Simulation summary

C14 TiCr2 in P63/mmc, at 9 GPa / HSE / theoretical Eg: 0.00 eV
L12 Ni3Sn in Pm-3m / r²SCAN / atomic volume: 12.6 Å³ per atom; vs lab value: volume = 13.03 Å³/atom (diffraction)
Zn2Fe3Ge in R-3m, No. 166, on the lattice of Mg2Fe3Ge / r²SCAN / DOS within ~0.2 eV of EF: 0.753 states/eV per atom / spin polarization near EF: -38.58 % / highest spin magnetic moment among all atomic sites: 2.574 μ_B
PbSi5Ge6 in C222, No. 21 / r²SCAN / cell parameter a: 5.659 Å / lattice constant b: 16.98 Å / lattice parameter c: 5.662 Å / density ρ: 4.781 g/cm^3 / ⟨dNN⟩: 2.428 Å
YScO3 in Pnma, -3% uniaxial strain along [001], other dimensions held / r²SCAN / ⟨dNN⟩: 2.099 Å / d_min(Sc–first shell): 2.061 Å / maximum first-shell Sc–neighbour separation r_max: 2.118 Å
La4Se3 in R-3m, No. 166 / vdW-DF / atomic volume: 32.8 Å³ per atom
B2 IrAl / r2SCAN+rVV10 (remark: doubtful) / average band velocity magnitude at EF: 4.690 10⁵ m/s
TaMnIr2 in Pmmm, No. 47, at 8 GPa / PBEsol+DMFT (remark: not the ground state) / largest paramagnetic-state d-shell local moment at long times: 1.819 μ_B / largest equal-time local magnetic moment of any d shell: 2.563 μ_B
GeSbTe3 in P21/m, +1.5% shear strain between [010] and [100] / HSE (remark: doubtful) / DOS within ~0.2 eV of EF: 0.407 states/eV per atom
BiNbO4 in Cmc21, No. 36 / r²SCAN / cell parameter a: 3.916 Å / lattice constant b: 15.09 Å / lattice parameter c: 5.636 Å / density ρ: 7.297 g/cm^3 / ⟨dNN⟩: 2.013 Å / d_min(Nb–first shell): 1.852 Å; vs lab value: BiNbO4 (phase not stated): density = 7.297 g/cm³ (from XRD lattice parameters)
HI3 in P21/m, No. 11 / MVS / median optical transition energy: 5.049 eV
Fe3PtNi4 in Pmmm, No. 47 / GGA-PBEsol / atomic volume: 11.4 Å³ per atom
C8H5ClN4 in P-1, No. 2, +1% biaxial strain in the (001) plane / r2SCAN+D3(BJ) / hole eff. mass (directional harmonic avg.): 2.208 m₀ / energy difference ΔE with respect to the unstrained lattice: 0.123 meV per atom / average in-plane stress (σxx + σyy)/2 (tensile > 0): 0.233 GPa
Ta2AlC MAX phase in P63/mmc, No. 194, at 5 GPa / GGA-PBEsol / atomic volume: 13.8 Å³ per atom
Ta7Ni in Im-3m, +1.5% biaxial strain in the (110) plane / GGA-PBEsol / atomic volume: 17.0 Å³ per atom
PbCd5Se4Te2 in P3m1, No. 156 / SG4 / hole eff. mass (directional harmonic avg.): 0.300 m₀
beta-PbO2 in P42/mnm, No. 136, +3% biaxial strain in the (001) plane / r²SCAN / strain along the (001) plane normal: -2.307 %
Sc2TeS in P4/mmm, No. 123 / GGA-PBEsol / softest optical mode frequency at q = 0 (negative if unstable): -82.88 1/cm
Co6PtGe4 in P3m1, No. 156, +1.5% biaxial strain in the (0001) plane / HSE (remark: doubtful: this method may have relaxed the cell to another structure than the given one) / net magnetic moment μ: 0.84 μB per atom
Al2TiO5 in Pnnm, No. 58, +1% biaxial strain in the (010) plane / rigid-ion Morse (force field) / energy difference ΔE with respect to the unstrained lattice: 1.618 meV per atom / average in-plane stress (σxx + σyy)/2 (tensile > 0): 2.203 GPa
GaNbO4 in Cmmm / PET-OMat-S (machine-learned potential) / atomic volume: 11.4 Å³ per atom; vs lab value: GaNbO4 (C2): volume = 12.59 Å³/atom (diffraction)
Y3RhAgPdGa3 in P-6, No. 174, -0.75% uniaxial strain along [11-20] / CHGNet 0.3.0 (machine-learned potential) / energy difference ΔE with respect to the unstrained lattice: 0.073 meV per atom / applied uniaxial stress (σ > 0 for tension): -0.120 GPa
WFe3Ni4 in I4/mmm, No. 139, at 8 GPa / PBEsol+DMFT / largest paramagnetic-state d-shell local moment at long times: 1.927 μ_B / largest equal-time local magnetic moment of any d shell: 2.418 μ_B
MnPd2Al4 in R-3m / r²SCAN / DOS within ~0.2 eV of EF: 0.336 states/eV per atom / spin polarization near EF: 7.59 % / highest spin magnetic moment among all atomic sites: 3.663 μ_B